Simulation summary

Formula & Space group & System & Theory & Remark & Result & experiment \\
\hline
BaNiSn2 (11-20) & R-3m & 4.3 Å film & HSE & doubtful: it includes the strain energy of another functional's geometry & surface formation energy 0.70 J/m² & - \\
Al3AuY4 (110) & P4/mmm & 5.0 Å film & r²SCAN+SOC & doubtful: it includes the strain energy of another functional's geometry & surface formation energy 1.11 J/m² & - \\
Ca2O4Sn & Pbam & zinc substituting for calcium (Zn_Ca), 1 in 8 & GGA-PBEsol & - & substitution energy 4.05 eV & - \\
F6GaIn & R-3 & - & LDA & - & effective mass of electrons 0.49 m0 & - \\
Be4CdZn3Te8 & P3m1 & neutral Te vacancy (site 6 of 8), 48-atom cell, from the pure elements & SevenNet-l3i5 (machine-learned potential) & - & formation energy 1.20 eV & - \\
CoSb2O3Br2 & - & sheet & HSE & not the ground state & ionization potential (IP) 6.94 eV & - \\
GaIn8Sn6 (10-11) & R-3 & 13.6 Å film & r²SCAN & doubtful: it includes the strain energy of another functional's geometry & surface formation energy 0.28 J/m² & - \\
MgS2 (11-20) & R-3m & 5.9 Å film & HSE06@PBE & - & ionization potential (IP) 5.48 eV & - \\
orthorhombic CuGeO3 & - & bismuth substituting for copper (Bi_Cu), 1 in 6 & r²SCAN+rVV10 & not the ground state & calculated largest energy gap near the Fermi level 0.791 eV; calculated HOMO-LUMO gap 0.000 eV & undoped CuGeO3 (orthorhombic chain germanate, Pmma): band gap 3.5 eV (optical absorption) \\
Cd3PbS4 (010) & Cm & 4.2 Å film & GGA-PBEsol & doubtful: this method may have relaxed the cell to another structure than the given one & surface formation energy 0.30 J/m² & - \\
Cu4Mg3Zr & R-3m & - & r²SCAN & - & average DOS within approximately ±0.2 eV of the Fermi level 0.409 states/eV per atom & - \\
Pb3CdSnTe5 & Cm & - & r²SCAN & - & calculated largest energy gap near the Fermi level 0.515 eV; calculated HOMO-LUMO gap 0.515 eV & - \\
In3Te4 & R-3m & cadmium substituting for indium (Cd_In) (site 1 of 2), 1 in 12 & rVV10 & - & substitution energy 0.08 eV & - \\
PtS8Sn3 & R-3m & neutral sulfur-on-tin antisite defect (S_Sn), 24-atom cell, from the pure elements & r²SCAN+D3(BJ) & - & formation energy 3.37 eV & - \\
SrPtGa3 & Cmcm & (100) surface, 12.6 Å film & GGA-PBEsol & - & work function φ 3.95 eV & - \\
CScTeY (11-20) & P63mc & 9.2 Å film & HSE & - & calculated band gap 0.99 eV & - \\
CsNa2H3 & Immm & (010) surface, 9.5 Å film & HSEsol & doubtful: it includes the strain energy of another functional's geometry & surface formation energy 0.23 J/m² & - \\
LaRhSn5 & P4/mmm & indium substituting for tin (In_Sn) (11-fold site), 1 in 20 & r²SCAN & doubtful: the cells may differ in a second way, such as a distortion that only some of them made, so their differences needn't come from the stated change & average DOS within approximately ±0.4 eV of the Fermi level 0.411 states/eV per atom & - \\
Al4CuNi2 & R-3m & - & HSE & - & average DOS within approximately ±0.2 eV of the Fermi level 0.269 states/eV per atom & - \\
RhSb & - & (001) film, about 10 Å thick, with Ge for the outermost Sb & HISS & - & calculated band gap 0.00 eV & - \\
SrV3O8 & C2/m & (100) surface, 12.9 Å film & HSE & - & calculated band gap 2.15 eV & - \\
In2MgSr3 & - & (110)-oriented slab, about 9 Å thick, with Al for the outermost In & HSE & - & calculated band gap 0.00 eV & - \\
LaIrAl & P-62m & (10-10) surface, 6.1 Å film & TM & - & work function φ 2.71 eV & - \\
Al3CoCu (11-20) & R3m & 5.5 Å film & HSE & doubtful & work function φ 4.19 eV & - \\